PBE+D3(BJ) run on alpha-Sn [Fd-3m], at 1 GPa finished: volume = 35.0 Å3/atom; vs lab value: Sn (Fd-3m) at ambient pressure: volume 34.19 Å³/atom (diffraction)